Computed values

With r²SCAN+rVV10, we obtain for Mg₄S₅O₁₈ [P2₁/m] a calculated min. direct gap of 2.16 eV.

Calculations on LiSrP [Pnma] with PBE yield a calculated min. direct gap of 1.29 eV.

With HSE06, we obtain for BaPa2O6 [Fm-3m] a calculated min. direct gap of 4.91 eV.

With HSEsol, we obtain for KAuCl3 [C2/m] a calculated min. direct gap of 2.03 eV, a calculated Eg^SOC of 1.87 eV, a mass density of 4.02 g cm⁻³ and an E_compound − E_competing phases of 4 meV atom⁻¹.

Calculations on Na₅KO₃ [P3̄m1] with r²SCAN yield a calculated min. direct gap of 2.38 eV.

In experiments on MnNaO2 (β, Pmmn), the density is 4.2 g/cm³. With r²SCANh, we obtain for MnNaO₂ [C2/c] a calculated min. direct gap of 2.37 eV and a mass density of 4.37 g cm⁻³.

With r²SCAN+rVV10, we obtain for RbCaBi [P4/nmm] a calculated min. direct gap of 1.56 eV.

Calculations on In₃ZnAsSe₄ [P1] with HSE06 yield a calculated min. direct gap of 1.66 eV.

When Al2Se3 (defect wurtzite, P63mc) is measured, the band gap is 3.1 eV (300 K). When Al2Se3 (α) is measured, the density is 3.9 g/cm³ (300 K). Calculations on Al₂Se₃ [Pna2₁] with HSEsol yield a calculated min. direct gap of 3.24 eV, a mass density of 3.94 g cm⁻³ and an E_compound − E_competing phases of 36 meV atom⁻¹.

With r²SCAN, we obtain for B₂O₃ [I2₁3] a calculated min. direct gap of 7.85 eV.

Calculations on ScTl₃F₆ [P2₁/c] with HSE06 yield a calculated min. direct gap of 5.14 eV.

In experiments on MoLa2O6 (I-42m), the band gap is 3.65 eV (powder, absorption edge from reflection spectrum). With r²SCAN, we obtain for MoLa₂O₆ [P6̄2m] a calculated min. direct gap of 2.29 eV.

With HSE06, we obtain for Tl2Pb2Te3 [Fdd2] a calculated min. direct gap of 1.35 eV.

Calculations on CuTlO [I4̄m2] with HSE06 yield a calculated min. direct gap of 1.57 eV.

With r²SCAN+U+rVV10, we obtain for VCuTl₂Cl₆ [P3̄m1] a calculated min. direct gap of 0.24 eV.

Calculations on Heusler AlTaRu₂ [Fm3̄m] with HSE06 yield a calculated min. direct gap of 0.92 eV.

Calculations on CuNaSe [F4̄3m] with r²SCAN yield a calculated min. direct gap of 0.48 eV.

In experiments on CsBr (CsCl type, Pm-3m), the band gap is 7.3 eV (mostly low-temperature values). In experiments on CsBr (cubic, Pm-3m), the density is 4.44 g/cm³. With HSEsol, we obtain for CsBr [Cmcm] a calculated min. direct gap of 5.47 eV and a mass density of 4.22 g cm⁻³.

With PBE, we obtain for AgNaF₄ [I4/mcm] a calculated min. direct gap of 1.55 eV.

With HSE06, we obtain for GaBiO₃ [Pcca] a calculated min. direct gap of 3.17 eV.

With HSE06, we obtain for BiAgCs₂ [Cmcm] a calculated min. direct gap of 1.46 eV.

With HSE06, we obtain for AgI₈Br [P1] a calculated min. direct gap of 1.66 eV.

Calculations on LiAlS2 [Pna21] with r²SCAN+rVV10 yield a calculated min. direct gap of 4.83 eV.

Calculations on Li2CrO3 [Immm] with HSE06 yield a calculated min. direct gap of 1.18 eV and a mass density of 3.91 g cm⁻³.